compound	symmetry	case	method	remark	result	expt.
(11-20) LaZnSi surface	P-6m2, no. 187	10.4 Å thick film	r2SCAN meta-GGA	-	electronic density of states near the Fermi level (within about 0.2 eV) 0.709 states/eV per atom	-
(100) Ti2NiAl surface	I4/mmm, no. 139	10.3 Å thick film	HSE06 hybrid DFT	-	electronic density of states near the Fermi level (within about 0.2 eV) 0.577 states/eV per atom	-
(0001) Co2Pt3Ni surface	P-3m1, no. 164	19.3 Å thick film	DFT (PBEsol)	-	electronic density of states near the Fermi level (within about 0.2 eV) 1.147 states/eV per atom; degree of spin polarisation around E_F -58.74 %; largest single-site spin moment (m_max) 1.980 μB	-
Sr2Pd2Bi3	C2/m, no. 12	-	r2SCAN meta-GGA	-	electronic density of states near the Fermi level (within about 0.2 eV) 0.474 states/eV per atom	-
La2Mn2CGe2	C2/m	-	SOGGA	-	electronic density of states near the Fermi level (within about 0.2 eV) 0.924 states/eV per atom	-
Mn3Ga	P63/mmc	-	r2SCAN meta-GGA	not the ground state	electronic density of states near the Fermi level (within about 0.2 eV) 0.895 states/eV per atom; degree of spin polarisation around E_F -22.64 %; largest single-site spin moment (m_max) 2.115 μB	Mn3Ga (I4/mmm): ordered moment = 2 μB (powder, for Mn, neutron diffraction)
(100) LaSnSe surface	P4/nmm, no. 129	12.5 Å thick film	HSE06 hybrid DFT	-	electronic density of states near the Fermi level (within about 0.2 eV) 0.409 states/eV per atom	-
Ca2MgNi2	Immm	(100) surface, 10.3 Å film	r2SCAN+rVV10	doubtful	electronic density of states near the Fermi level (within about 0.2 eV) 0.481 states/eV per atom	-
AgCuSn	I4/mmm, no. 139	-	DFT (PBEsol)	-	electronic density of states near the Fermi level (within about 0.2 eV) 0.320 states/eV per atom; Voigt–Reuss–Hill shear modulus 19.46 GPa; isotropic Young's modulus in the Voigt–Reuss–Hill (VRH) scheme 54.47 GPa; elastic constant C11 122.9 GPa; elastic constant C12 54.51 GPa; elastic constant C13 78.23 GPa	-
Ti3MoCo2	-	(101)-oriented film, ~9 Å slab cut parallel to {310} of the cubic parent structure, with Rh occupying the outermost Co sites	r2SCAN meta-GGA	-	electronic density of states near the Fermi level (within about 0.2 eV) 0.698 states/eV per atom; degree of spin polarisation around E_F 35.05 %; largest single-site spin moment (m_max) 1.396 μB	-
FeIr2Pd	R-3m	-	DFT (PBEsol)	-	electronic density of states near the Fermi level (within about 0.2 eV) 1.038 states/eV per atom; mean magnitude of the group velocity on the Fermi surface 4.328 10⁵ m/s; degree of spin polarisation around E_F 14.55 %; Voigt–Reuss–Hill shear modulus 147.5 GPa; isotropic Young's modulus in the Voigt–Reuss–Hill (VRH) scheme 376.9 GPa; elastic constant C11 533.1 GPa	-
HfAgCuIn	-	(110)-oriented film, ≈14-Å-thick layer	HSE06 hybrid DFT	-	electronic density of states near the Fermi level (within about 0.2 eV) 0.294 states/eV per atom	-